Crystal & Symmetry & Case & Functional & Remark & Mean atomic volume [Å3/atom] & experimental value \\
\hline
SnO1.5S0.5 & P42/mnm, #136 & disordered solid solution & r2SCAN meta-GGA & The cell didn't keep the structure that is given, since its atoms moved up to 1.2 Å from their sites, so its values are those of a distorted form & 14.7 & - \\
SrNiC2O6 & R-3, #148 & - & r2SCAN+U & - & 11.4 & - \\
Ga3CaBa & Cmcm, #63 & - & r2SCAN+rVV10 & - & 27.7 & - \\
LaHBrF & R-3m, #166 & - & r2SCAN+rVV10 & - & 19.1 & - \\
ordered MgSe0.5S0.5 & R-3m, #166 & - & r2SCAN meta-GGA & - & 19.0 & - \\
Ag2GaAlTe4 & I-4 & - & r2SCAN+rVV10 & - & 30.2 & - \\
monoclinic Cr3Se4 & C2/m & - & r2SCAN meta-GGA & - & 20.0 & - \\
GaSb0.489As0.511 & F-43m & random alloy & r2SCAN+rVV10 & - & 25.3 & - \\
ScAcF6 & R-3, #148 & - & r2SCAN meta-GGA & - & 20.5 & - \\
Sn2In2TlCl7 & C2/m, #12 & - & r2SCAN+rVV10 & - & 32.2 & - \\
Ni2GeO4 & Fd-3m & - & r2SCAN+U & - & 10.0 & - \\
CuSbSe2 & R3m & - & r2SCAN+rVV10 & - & 23.3 & - \\
SrSHCl & C2/m, #12 & - & r2SCAN+rVV10 & - & 25.6 & - \\
Gd0.125Y0.875NbO4 & C2/c & random alloy & r2SCAN meta-GGA & - & 12.4 & - \\
ZnCdSi2P4 & I-4, #82 & - & r2SCAN meta-GGA & - & 20.1 & - \\
La0.25Gd1.75O3 & P-3m1, #164 & disordered solid solution & r2SCAN meta-GGA & - & 14.5 & - \\
SrZnAs0.233Sb0.767F & P4/nmm, #129 & disordered solid solution & r2SCAN meta-GGA & - & 21.2 & - \\
Sr0.938Cr0.062O & Fm-3m, #225 & disordered solid solution & r2SCAN meta-GGA & - & 16.8 & - \\
FeCu5Y2Ba4O14 & Cmmm, #65 & - & r2SCAN meta-GGA & - & 13.3 & - \\
CuGaTe0.5S1.5 & I-42d & random alloy & r2SCAN+rVV10 & - & 20.3 & - \\
Sc0.233Hf0.767N & Fm-3m, #225 & disordered solid solution & r2SCAN meta-GGA & Its Hf was calculated without spin, though such an ion may have a moment. In our three tests the state with spin was the lower, so these values may be a wrong state's & 11.5 & - \\
Ba0.25Ca0.75Al4 & I4/mmm, #139 & disordered solid solution & r2SCAN meta-GGA & - & 21.7 & - \\
GaMoO4 & I41md & - & r2SCAN+U & - & 10.6 & - \\
1T-TaSe2 & P-3m1 & - & r2SCAN+rVV10 & - & 22.1 & TaSe2 (P63/mmc): volume 21.75 Å³/atom (diffraction) \\
rocksalt yttrium monotelluride & Fm-3m, #225 & - & r2SCAN+rVV10 & - & 28.9 & volume 28.57 Å³/atom (diffraction) \\
Ba2PtCu & R3m & - & r2SCAN+rVV10 & - & 35.9 & - \\
YTi0.25Mn0.75O3 & Pnma, #62 & disordered solid solution & r2SCAN+U & - & 11.5 & - \\
W1.25Ta3.75Si3 & I4/mcm & random alloy & r2SCAN meta-GGA & - & 15.4 & - \\
Sr3Si0.625Ge0.375O & Pnma, #62 & disordered solid solution & r2SCAN+rVV10 & - & 25.4 & - \\
CuGePSe & R3m & - & r2SCAN meta-GGA & - & 20.3 & - \\
Al3TiC3 & P63/mmc, #194 & - & r2SCAN meta-GGA & - & 10.9 & - \\
Pt15Mg4Sb & P4/mmm, #123 & - & r2SCAN meta-GGA & - & 15.4 & - \\